Simulation summary

According to MACE-MPA-0+D3(BJ) (machine-learned potential), zinc-blende gallium antimonide (space group F-43m, cubic) has a mean atomic volume of 28.7 Å³/atom.
At the PBEsol level, B3Sb2As (space group Imm2, orthorhombic) (-1.5% biaxial strain in the (001) plane) shows a mean atomic volume of 16.1 Å³/atom.
According to PBEsol, TaZn2 (space group Cmmm, orthorhombic) (+0.8% uniaxial strain along [001]) has a mean atomic volume of 15.0 Å³/atom.
According to SevenNet-l3i5 (machine-learned potential), CdHgSeTe (space group P3m1, trigonal) has a mean atomic volume of 33.6 Å³/atom.
At the PET-OMat-S (machine-learned potential) level, Ta2W3VC6 (space group Cm, monoclinic) shows a mean atomic volume of 10.7 Å³/atom.
At the SevenNet-l3i5 (machine-learned potential) level, SrCaFe2O6 (space group P4/mmm, tetragonal) shows a mean atomic volume of 11.6 Å³/atom.
At the MACE-MPA-0 (machine-learned potential) level, Zr2CN (space group R-3m, rhombohedral) shows a mean atomic volume of 12.6 Å³/atom.
Experimentally, NbN (Fm-3m) has a volume of 10.52 Å³/atom (diffraction). At the r2SCAN+rVV10 level, NbN (space group Fm-3m) shows a mean atomic volume of 10.7 Å³/atom.
At the SevenNet-l3i5 (machine-learned potential) level, cobalt aluminide (space group P-6m2, hexagonal) shows a mean atomic volume of 12.6 Å³/atom.
At the MACE-MPA-0 (machine-learned potential) level, Cd4Zn2SSe5 (space group P3m1, trigonal) (-1.5% biaxial strain in the (0001) plane) shows a mean atomic volume of 26.8 Å³/atom.
At the GFN1-xTB (tight binding) level, ordered W0.25Mo0.75S2 (space group P-6m2, hexagonal) (remark: doubtful: it relaxed to a cell whose proportions differ from the given one's by over 8%) shows a mean atomic volume of 17.6 Å³/atom.
According to PBE, CoNi2Fe2 (space group I4/mmm) has a mean atomic volume of 11.4 Å³/atom.
As measured, unstrained CsPbF3 (Pm-3m) has a volume of 21.77 Å³/atom (diffraction). According to MACE-MPA-0 (machine-learned potential), cubic cesium lead trifluoride (-0.75% biaxial strain in the (001) plane) has a mean atomic volume of 23.4 Å³/atom.
At the SevenNet-0 (machine-learned potential) level, BaCaSn2O6 (space group P4/mmm, tetragonal) shows a mean atomic volume of 14.1 Å³/atom.
At the PBE+rVV10L level, V3Mn (space group Cmmm, orthorhombic) (+1.2% uniaxial strain along [001]) shows a mean atomic volume of 12.6 Å³/atom.
At the r2SCAN+rVV10 level, Ta2ReMoP4 (space group Pmm2, orthorhombic) shows a mean atomic volume of 14.9 Å³/atom.
According to PBEsol, ordered Cs0.5Rb0.5F (space group P4/mmm, tetragonal) has a mean atomic volume of 24.5 Å³/atom.
At the PBE+D3(BJ) level, MoSSe (space group P-6m2, hexagonal) (-1% biaxial strain in the (0001) plane) shows a mean atomic volume of 18.1 Å³/atom.
At the MEAM (force field) level, MnFe (space group P4/mmm) (+0.8% uniaxial strain along [001]) shows a mean atomic volume of 12.1 Å³/atom.
According to PBE, Fe3PtNi3 (space group R3m) (+1.2% biaxial strain in the (0001) plane) has a mean atomic volume of 12.4 Å³/atom.
According to PBEsol, ordered Ga0.75Al0.25N (space group P3m1, trigonal) has a mean atomic volume of 11.1 Å³/atom.
At the PET-OMAD-S (machine-learned potential) level, Hf2TiN3 (space group C2/c, monoclinic) shows a mean atomic volume of 10.7 Å³/atom.
At the PBEsol+D3 level, ordered Cd0.25Mg0.75Se (space group Amm2, orthorhombic) shows a mean atomic volume of 27.3 Å³/atom.
According to r2SCAN, HfRuSi (space group F-43m, cubic) has a mean atomic volume of 18.0 Å³/atom.
At the vdW-DF-cx level, RuIrPtNi (space group Pmmm, orthorhombic) shows a mean atomic volume of 13.4 Å³/atom.
According to PBEsol, TaSi3C4 (space group P3m1, trigonal) has a mean atomic volume of 11.3 Å³/atom.
According to optB88-vdW, TiTaNbC3 (space group P-3m1, trigonal) (P-3m1 order with 0% unlike pairs) has a mean atomic volume of 10.9 Å³/atom.
According to PBE+D3, InGaAlP3 (space group Cm, monoclinic) has a mean atomic volume of 22.6 Å³/atom.
When CdSO4 (Pmn21) is measured, the volume is 12.12 Å³/atom (diffraction). At the PBE level, alpha-cadmium sulphate (space group Pmn2_1, orthorhombic) shows a mean atomic volume of 13.0 Å³/atom.
At the LDA level, ZrSi5C4Ge2 (space group R3, rhombohedral) shows a mean atomic volume of 13.5 Å³/atom.
At the PET-OMAD-S (machine-learned potential) level, AgBiAsI (space group Pmc2_1, orthorhombic) (remark: doubtful: it relaxed to a cell whose proportions differ from the given one's by over 8%) shows a mean atomic volume of 28.5 Å³/atom.
Experimentally, ScN (Fm-3m) has a volume of 10.94 Å³/atom (diffraction). According to PET-OMAD-S (machine-learned potential), h-scandium mononitride has a mean atomic volume of 13.1 Å³/atom.